formula  symmetry  case  functional  remark  average volume per atom [Å³ per atom]  experiment
CuGa2AsS2  No. 119  -  PET-MAD-S 1.6 (machine-learned potential)  -  20.1  -
Rb3AuI2  No. 71  -  HSE06 hybrid DFT  -  49.8  -
Sc2PtCuAl4  No. 38  -  r2SCAN+SOC  -  16.7  -
Ag2TlBiCl6  No. 146  +3% biaxial strain in the (0001) plane  GGA-PBEsol  -  27.5  -
α-quartz SiO2  P3221  -  PBEsol+D3  -  11.6  volume 12.62 Å³/atom (diffraction)
Ti2FeIr2PdAl2  No. 115  -  r2SCAN meta-GGA  -  14.0  -
YSc2InN4  No. 47  +0.75% biaxial strain in the (010) plane  r2SCAN meta-GGA  -  12.7  -
Rb2LiRhBr6  P-3m1  -  SevenNet-0+D3(BJ) (machine-learned potential)  -  28.6  -
NiGe  P6/mmm  -  GGA-PBEsol  -  13.8  NiGe (Pnma): volume 13.40 Å³/atom (diffraction)
RbLi2InCl6  No. 148  -  GGA-PBEsol  -  27.3  -
SrMn2Sb2  No. 164  -  GGA-PBEsol  not the ground state  24.8  -
VSiGe  P3212  -  GGA-PBEsol  -  13.3  -
AgTaNb2W4  No. 12  -  r2SCAN meta-GGA  -  16.7  -
La6Sb3Se2S  No. 12  +3% uniaxial strain along [010]  CHGNet 0.3.0 (machine-learned potential)  -  31.7  -
vanadium dioxide(R)  -  at 2.5 GPa  HSE12s  -  9.5  VO2 (P42/mnm) at ambient pressure: volume 9.77 Å³/atom (diffraction)
CdZnGe2Bi4  No. 82  -3% biaxial strain in the (001) plane  r2SCAN meta-GGA  -  32.4  -